DFT results

At the r²SCAN level, TiCs₂F₂Cl₄ in C2/m shows a V/N of 28.8 Å3/atom.

According to r2SCAN+rVV10, CoMoNb in Cm (at p = 5 GPa) has a density of states within about 0.4 eV of the Fermi energy of 0.948 states/eV per atom.

At the r²SCAN level, Al₃Ga₄P₆As in R3m shows a formation energy from the elements of -0.60 eV per atom.

At the EAM (force field) level, 3C-elemental silver shows a Voigt–Reuss–Hill shear modulus of 29.86 GPa, a Young's modulus (Voigt–Reuss–Hill average) of 81.77 GPa, a second-order elastic constant C11 of 124.8 GPa, a second-order elastic constant C12 of 93.82 GPa, a second-order elastic constant C44 of 46.27 GPa and a polycrystalline Poisson's ratio ν (Hill average) of 0.369. In experiments on it, the shear modulus is 30 GPa (fcc), the Young's modulus is 75.8 GPa (298 K), the C11 is 122 GPa (fcc), the C12 is 90.7 GPa (fcc, single crystal, 298 K, adiabatic), the C44 is 46.1 GPa and the Poisson's ratio is 0.37 (polycrystal, 295 K).

According to GGA-PBEsol, MoNb₂Ge₂ in P4/mbm (remark: without LO-TO splitting) has a highest-frequency Γ mode without LO–TO splitting of 303 cm^-1.

At the r²SCAN level, Sn₄Ni₂Ag in R3̄m (remark: doubtful) shows a density of states within about 0.2 eV of the Fermi energy of 0.324 states/eV per atom.

According to r²SCAN, Cr4Fe2AlGa in Pmmn (-2% biaxial strain in the (010) plane) has a V/N of 11.1 Å3/atom.

According to GGA-PBEsol, CuCaO₂ in Cmmm (ε_[001] = +1.5%, uniaxial) has a density of states within about 0.2 eV of the Fermi energy of 0.269 states/eV per atom, an E_strained − E_unstrained of 1.462 meV/atom and a uniaxial stress (tension positive) of 2.707 GPa.

At the r²SCAN level, Al₃Ga₅N₄Sb₄ in R3m shows a V/N of 17.9 Å3/atom.

At the HSE level, Mn2Cl2BrI in Cm (spins up-up-down) shows a magnetization M of 0.56 Bohr magnetons per atom.

At the rev-vdW-DF2 level, Mn₅WZr₄ in P4/mmm (keeping the Ti₄WMn₅ lattice) shows a density of states within about 0.2 eV of the Fermi energy of 0.807 states/eV per atom, a spin polarization near EF of -13.01 % and a largest on-site spin moment of 0.351 μ_B.

According to GGA-PBEsol, HfCu2Zn in P4/mmm (on the lattice of TiCu2Zn) has a second-order elastic constant C13 of 179.7 GPa, a second-order elastic constant C33 of 221.8 GPa, a second-order elastic constant C44 of 120.1 GPa, a polycrystalline Poisson's ratio ν (Hill average) of 0.361, a speed of sound (longitudinal, polycrystalline) of 4.768 km/s and an aggregate shear-wave velocity VS of 2.221 km/s.

According to GGA-PBEsol, SnAu₂Bi₂ in P3m1 (remark: doubtful: it relaxed to a cell whose proportions differ from the given one's by over 8%) has a formation energy from the elements of 0.01 eV per atom.

At the DFT-LDA level, Cu₂Mg₂PAs in P6̄m2 shows a formation energy from the elements of -0.35 eV per atom.

At the HSE level, CaSrBa₂Li₄P₄ in C2/m (ε_[100] = -0.75%, uniaxial) shows a calculated minimum direct band gap of 1.687 eV, an E_strained − E_unstrained of 0.272 meV/atom and a uniaxial stress (tension positive) of -0.481 GPa.

According to r²SCAN, MgLa2CrO6 in R-3 (+1.6% biaxial strain in the (0001) plane) has a strain perpendicular to the (0001) plane of -1.036 %.

At the r²SCAN level, In₅AuSc in P4/mmm (-3% [001] uniaxial strain, lateral dimensions fixed) shows an average nearest-neighbour interatomic distance of 2.905 Å, a shortest Au–neighbor distance in the first coordination shell of 2.829 Å and a longest Au–neighbour distance in the first coordination sphere of 2.829 Å.

According to GFN1-xTB (tight binding), Nb₅Se₄ in I4/m (+2% biaxial strain parallel to (110)) has a density of states within about 0.2 eV of the Fermi energy of 1.647 states/eV per atom.

At the EAM (force field) level, Ag₈TiZr in C2/m shows a Voigt–Reuss–Hill shear modulus of 25.41 GPa, a Young's modulus (Voigt–Reuss–Hill average) of 69.96 GPa, a polycrystalline Poisson's ratio ν (Hill average) of 0.376, a speed of sound (longitudinal, polycrystalline) of 3.700 km/s, an aggregate shear-wave velocity VS of 1.647 km/s and a Debye temperature (elastic) of 212.1 K.

According to SCAN, CoMn₃Nb₂ in R3̄m (remark: doubtful: it includes the strain energy of another functional's geometry) has a formation energy from the elements of 0.01 eV per atom.

At the r²SCAN level, PtCo₂Nb₃Si₃ in P3m1 shows a calculated density of 7.853 g cm⁻³, an average nearest-neighbour interatomic distance of 2.454 Å, a cell length a of 3.949 Å, a lattice parameter c of 10.58 Å and an average of the 8 shortest interatomic distances from the Pt site of 2.562 Å.

According to GGA-PBEsol, PtFeF₆ in P3̄1c (ferromagnetic order) has a formation energy from the elements of -1.60 eV per atom.

At the GGA-PBEsol level, Pd₂Cr in Fmmm shows a density of states within about 0.4 eV of the Fermi energy of 0.860 states/eV per atom, a largest on-site spin moment of 2.424 μ_B, a magnetocrystalline anisotropy per atom (positive favours an easy axis over an easy plane) of 0.005 meV/atom, a K_MCA (> 0 for an easy axis) of 0.063 MJ/m³ and a μ_orb of the most magnetic element of -0.002 μ_B.

At the GGA-PBEsol level, In₂NiCo₂ in R3m shows a V/N of 14.2 Å3/atom.

At the r²SCAN level, MnTlAgTe₂ in F222 (remark: doubtful) shows a conduction-band effective mass of 0.34 m₀.

According to TASK, SrHOCl in C2/m has a calculated minimum direct band gap of 7.869 eV.

At the GGA-PBEsol level, Al₂Mn₃Ge in Cmmm shows a magnetization M of 1.08 Bohr magnetons per atom.

According to r²SCAN, MgCdScN in Pm (Pm order with 33% unlike pairs) has an E − E(P2/m ordering) of -13.90 meV/atom.

At the GGA-PBEsol level, Ag₃IrSr₄ in R3̄m (remark: without LO-TO splitting) shows a highest-frequency Γ mode without LO–TO splitting of 137 cm^-1.

At the SevenNet-0 (machine-learned potential) level, InCsSe in P4/nmm shows a V/N of 38.0 Å3/atom.

According to GGA-PBEsol, 4H-germanium in P6₃/mmc (shear strain of +1.5% between the [112̄0] and [11̄00] directions) (remark: doubtful: the k-mesh, or the interpolation on it, may be too coarse) has a reflectance (589 nm) of 49.33 % and an index of refraction at 589 nm of 4.898. Experiment gives unstrained Ge (Fd-3m) a refractive index of 4 (rounded).

At the MACE-MPA-0 (machine-learned potential) level, trirutile copper(II) tantalate shows a V/N of 11.7 Å3/atom.